Compound  Symmetry  Case  Theory  Remark  Result  experimental value
KNaBi₂Ti₄O₁₂  Amm2  point defect Ge_Bi (site 2 of 2), site fraction 1/4  r²SCAN  -  lattice constant a 7.633 Å; lattice constant b 7.640 Å; mean distance from the doped site to its 4 nearest neighbours 1.898 Å; change in volume per atom -0.476 %  -
In₃AlN₃As  P3m1  -  r²SCAN  -  lattice constant a 3.647 Å; lattice constant c 11.87 Å  -
zirconium nickel germanide (Zr₄NiGe)  I422  -  r²SCAN  -  lattice constant a 6.540 Å; lattice constant c 5.402 Å  -
K₂TiO₃ (potassium metatitanate)  Cmcm  point defect Zr_Ti, site fraction 1/6  HSE06  -  lattice constant a 10.16 Å; lattice constant b 6.986 Å; lattice constant c 5.523 Å; mean distance from the doped site to its 5 nearest neighbours 2.031 Å; change in volume per atom 2.302 %  -
trirutile MgBi₂O₆  -  point defect Mn_Bi, site fraction 1/8  r²SCAN  -  lattice constant a 4.806 Å; lattice constant c 9.632 Å; mean distance from the doped site to its 6 nearest neighbours 1.918 Å; change in volume per atom -2.835 %  -
ordered Ta₀.₄₃₇₅Nb₀.₅₆₂₅  Pm3̄m  -  r²SCAN  -  lattice constant a 6.612 Å  -
PuGa₆ intermetallic  P4/nbm  point defect Cd_Ga (5-fold site), site fraction 1/24  PBEsol  not the ground state  lattice constant a 5.868 Å; lattice constant c 7.636 Å; mean distance from the doped site to its 5 nearest neighbours 2.634 Å; change in volume per atom 1.423 %  -
HfTaSe₃Te  P3m1  -  r²SCAN+D3(BJ)  -  lattice constant a 3.668 Å; lattice constant c 12.78 Å  -
NbCo2Ga  Fm-3m  -  r²SCAN  -  lattice constant a 5.924 Å  a = 5.95 Å
pseudobrookite-type magnesium dititanate  -  -  HSE06  -  lattice constant a 3.716 Å; lattice constant b 9.701 Å; lattice constant c 10.00 Å  a = 3.739, b = 9.719, c = 10.016 Å (powder XRD, on the paper's own axes)
YSc2In3N6  P4/mmm  Sr substituting for Y, 1 in 4  r²SCAN  -  lattice constant a 3.316 Å; lattice constant c 13.89 Å; mean distance from the doped site to its 6 nearest neighbours 2.437 Å; change in volume per atom 1.032 %  -
HfTe₅ (hafnium pentatelluride)  Cm  -  HSE06+D3  -  lattice constant a 13.91 Å; lattice constant b 3.945 Å; lattice constant c 8.977 Å; density 6.945 g/cm³; mean distance to the nearest neighbour 2.889 Å; β of the conventional cell 127.6 °  HfTe5 (Cmcm): density 6.806 g/cm³ (298 K, pycnometry)
MnFePd₂Ni₄ intermetallic  Pm  point defect Pt_Pd (site 2 of 4), dopant: Pt, 25%  PBEsol  -  lattice constant a 7.245 Å; lattice constant b 3.638 Å; lattice constant c 8.117 Å; mean distance from the doped site to its 12 nearest neighbours 2.597 Å; change in volume per atom 0.308 %  -
tetragonal barium dioxide  I4/mmm  point defect B_O, site fraction 1/16  r²SCAN  -  lattice constant a 3.879 Å; lattice constant c 6.857 Å; mean distance from the doped site to its nearest neighbour 1.294 Å; change in volume per atom 3.658 %  -
lead tin selenide (Pb₃SnSe₄)  P4/mmm  -  HSE06  -  lattice constant a 4.335 Å; lattice constant c 12.30 Å; density 7.588 g/cm³; mean distance to the nearest neighbour 3.048 Å; shortest distance between two atoms 3.030 Å  -
scandium indium aluminum nitride (ScInAl₂N₄)  P3m1  point defect C_N (site 1 of 8), site fraction 1/32  r²SCAN  -  lattice constant a 3.306 Å; lattice constant c 21.46 Å; mean distance from the doped site to its 4 nearest neighbours 2.069 Å; change in volume per atom 0.291 %  -
wurtzite MgSe  P63mc  Pt substituting for Mg, 1 in 24  HSE06  -  lattice constant a 4.207 Å; lattice constant c 6.858 Å; mean distance from the doped site to its 4 nearest neighbours 2.535 Å; change in volume per atom -0.380 %  -
AuNi5Se8  I-4m2  -  r²SCAN  -  lattice constant a 7.159 Å; lattice constant c 10.13 Å  -
Sc3ZrO  Pm-3m  -  r²SCAN  -  lattice constant a 4.520 Å  -
RhGeO4  Cmmm  -  r²SCAN  -  lattice constant a 6.318 Å; lattice constant b 6.330 Å; lattice constant c 2.986 Å; density 6.662 g/cm³; mean distance to the nearest neighbour 1.906 Å; shortest distance between two atoms 1.886 Å  -
ordered Y₃In₀.₇₅Al₀.₂₅  P4/mmm  point defect Zn_In (site 2 of 2), site fraction 1/6  r²SCAN  -  lattice constant a 4.833 Å; lattice constant c 19.32 Å; mean distance from the doped site to its 12 nearest neighbours 3.404 Å; change in volume per atom -0.662 %  -
cerium cobalt boride (CeCo₁₂B₆)  R3̄m  -  PBEsol  -  lattice constant a 9.311 Å; lattice constant c 7.295 Å  a = 9.479 Å (SrNi12B6 type, 298 K)
Cr3Si-type V₃Ni  -  point defect W_Ni, site fraction 1/8  r²SCAN  -  lattice constant a 4.669 Å; mean distance from the doped site to its 12 nearest neighbours 2.650 Å; change in volume per atom 1.825 %  -
CaZn2GaAl  I-4m2  -  r²SCAN  -  lattice constant a 4.092 Å; lattice constant c 11.21 Å; density 4.731 g/cm³; mean distance to the nearest neighbour 2.641 Å; shortest distance between two atoms 2.448 Å  -
Mg₃V₂O₈ (magnesium orthovanadate)  Cmce  point defect W_V, site fraction 1/4  HSE06  -  lattice constant a 6.063 Å; lattice constant b 11.51 Å; lattice constant c 8.408 Å; mean distance from the doped site to its 4 nearest neighbours 1.778 Å; change in volume per atom 2.611 %  -
yttrium iridium silicide (YIrSi)  Pnma  point defect Hf_Y, dopant: Hf, 12.5%  r²SCAN  -  lattice constant a 6.799 Å; lattice constant b 4.187 Å; lattice constant c 7.433 Å; mean distance from the doped site to its 16 nearest neighbours 3.137 Å; change in volume per atom -1.538 %  -
YbPt₃ intermetallic  Pm3̄m  -  r²SCAN  doubtful  lattice constant a 4.070 Å; mean distance to the nearest neighbour 2.878 Å; shortest distance between two atoms 2.878 Å  a = 4.045 Å (ordered Cu3Au type)
ordered MoS₁.₇₅Te₀.₂₅  P3m1  -  r²SCAN+D3(BJ)  -  lattice constant a 3.211 Å; lattice constant c 25.13 Å  -
InAsS₄  I4̄  point defect Ga_In, site fraction 1/5  r²SCAN  -  lattice constant a 5.790 Å; lattice constant c 9.272 Å; mean distance from the doped site to its 4 nearest neighbours 2.298 Å; change in volume per atom -1.535 %  -
Pd2NiTe6  P-31m  -  r²SCAN  -  lattice constant a 6.937 Å; lattice constant c 5.310 Å; density 7.783 g/cm³; mean distance to the nearest neighbour 2.621 Å; shortest distance between two atoms 2.594 Å  -
L12 Fe3Ga  Pm-3m  -  PBEsol  -  lattice constant a 3.598 Å  a = 3.701 Å (diffraction)
BaBrI  P6̄2m  -  PBEsol  -  lattice constant a 8.574 Å; lattice constant c 5.023 Å; density 5.361 g/cm³; mean distance to the nearest neighbour 3.357 Å; mean distance from Ba to its 9 nearest neighbours 3.457 Å  BaBrI (Pnma): density 5.2 g/cm³ (single crystal, Eu-doped)